First-principles data

Calculations on LaMnCuGe2 [I-4m2] (transition: Curie) with PBE force theorem, Monte Carlo yield a Curie temperature by the force theorem of 443 K. With PBE force theorem, Monte Carlo, we obtain for MnCoSi [Ima2, #46] (transition: Curie) a Curie temperature by the force theorem of 769 K. Calculations on Cr₅O₈ [C2/m, #12] (transition: Curie) with PBE force theorem, Monte Carlo yield a Curie temperature by the force theorem of 358 K. With PBE force theorem, Monte Carlo, we obtain for cubic perovskite CaFeO₃ (transition: Curie) a Curie temperature by the force theorem of 807 K. With PBE force theorem, Monte Carlo, we obtain for Sc₃Fe₄AlGe [I2₁2₁2₁, #24] (transition: Curie) a Curie temperature by the force theorem of 551 K. Experiment gives MnPdSb (F-43m) a Curie temperature of 500 K. Calculations on half-Heusler MnPdSb [F-43m] (transition: Curie) with PBE force theorem, Monte Carlo yield a Curie temperature by the force theorem of 591 K. Calculations on hexagonal MnFeP [P6̄2m, #189] (transition: Curie) with PBE force theorem, Monte Carlo yield a Curie temperature by the force theorem of 916 K.